## ordered Ge0.375Si0.625 in Pmm2, Si_Ge× (site 2 of 3), 32-atom cell
HSE06@PBE results
calculated maximum bandgap in the neighbourhood of the Fermi energy: 0.960 eV
calculated electronic gap between occupied and empty levels: 0.960 eV

## CoRu intermetallic in P4/mmm, (110) facet, 7.2 Å film
DFT (PBE) results
electronic DOS in a window of about ±0.2 eV centered on the Fermi energy: 1.536 states/eV per atom
degree of spin polarisation around E_F: -4.99 %

## Sc8InGaAl2N12 in P-1
MACE-MPA-0+D3(BJ) (machine-learned potential) results
bulk modulus B_0: 218 GPa

## Co5Ni intermetallic in P2/m, (001) facet, 12.0 Å film
DFT-LDA results
remark: doubtful: it includes the strain energy of another functional's geometry
surface formation energy: 2.81 J m-2

## CsCl, (110) film, about 8 Å thick, with Tl for the outermost Cs
PBE0@PBE results
calculated smallest valence-to-conduction band gap at the same k-point: 4.493 eV

## ordered Hf0.8Zr0.2C in C2/m
PET-OMAD-S (machine-learned potential) results
atomic volume: 12.3 Å³/atom

## In2GaAs2Sb in Imm2
PET-OMat-S+D3(BJ) (machine-learned potential) results
ΔE_f: -0.15 eV atom⁻¹

## ZB indium arsenide, As_i×, 32-atom cell
optB88-vdW results
remark: doubtful: the moment doesn't fit the electron count, so bands are partly filled on this k-mesh
calculated electronic gap between occupied and empty levels: 0.000 eV

## Be3Zn3Se3Te2S in P31m
HSE06@PBE results
calculated band-gap energy: 2.90 eV

## ordered InP0.4As0.6 in R3m, (11-20) facet, 4.3 Å film
DFT (PBE) results
calculated band-gap energy: 1.65 eV
measured: InP0.4As0.6 (alloy, F-43m): band gap 0.79 eV (film, 77 K, photoluminescence)

## parascandolaite (potassium magnesium fluoride), Sb_Mg, 1 in 7
DFT (PBEsol) results
energy of substitution: 7.57 eV

## alpha-titanium trichloride
PBE+D3(BJ) results
cell parameter a: 5.944 Å
unit cell dimension c: 17.52 Å
calculated density: 2.866 g/cm^3
average nearest-neighbor distance: 2.410 Å
average layer spacing d_avg: 5.841 Å
measured: a = 6.13, c = 17.54 Å (DO5), density 2.66 g/cm³ (α, 293 K, pycnometry)

## theta-alumina
HSE06@PBE results
calculated maximum bandgap in the neighbourhood of the Fermi energy: 6.291 eV
calculated electronic gap between occupied and empty levels: 6.291 eV
measured: band gap 7.4 eV (θ)

## 2H-NbS2 in P63/mmc, sheet, 3 layers
optB88-vdW results
workfunction: 6.39 eV

## PtZnGa2Al2 intermetallic in R3m
DFT (PBE) results
electronic DOS in a window of about ±0.4 eV centered on the Fermi energy: 0.320 states/eV per atom

## ordered Ta0.5Nb0.5C in P1, Mo_Nb (site 2 of 3), 1 in 6
DFT (PBEsol) results
cell parameter a: 3.137 Å
unit-cell parameter b: 5.432 Å
unit cell dimension c: 8.298 Å
mean distance between the dopant and its 6 nearest neighbours: 2.219 Å
per-atom volume change ΔV/V_0: -0.661 %

## Nb2Cr2CN in P4mm, (110) surface, 6.4 Å film
DFT (PBE) results
remark: doubtful: it includes the strain energy of another functional's geometry
surface formation energy: 2.00 J m-2

## epsilon-FeSi-type nickel monosilicide, (001) facet, 6.8 Å film
optB86b-vdW results
remark: doubtful: it includes the strain energy of another functional's geometry
surface formation energy: 1.18 J m-2

## Cu2ZnSnSe2S2 in P1
PET-OMAD-S+D3(BJ) (machine-learned potential) results
v_t (polycrystal): 2.142 km s⁻¹
θ_D from elastic constants: 263.1 K

## BaAl4 intermetallic in I4/mmm, Ge_Al (5-fold site), under +1.5% of biaxial strain in the (001) plane, 1 in 20
rev-vdW-DF2 results
remark: doubtful: it includes the strain energy of another functional's geometry
energy of substitution: -0.05 eV

## La6Ag2SiGeS14 in P3
PET-MAD-S 1.6+D3(BJ) (machine-learned potential) results
atomic volume: 22.6 Å³/atom

## ordered Zr0.75Ti0.25C in Pm-3m, B_C (next to 6 Zr), 1 in 16
DFT (PBEsol) results
electronic DOS in a window of about ±0.4 eV centered on the Fermi energy: 0.180 states/eV per atom

## Ga4Se3S3 in P1
RPBE results
remark: doubtful: it includes the strain energy of another functional's geometry
enthalpy of mixing ΔH_mix from the Cc end members Ga2Se3 and Ga2S3: 13.29 meV per atom

## Ge2SnSiO8 in P1
PBE0 results
calculated band-gap energy: 5.58 eV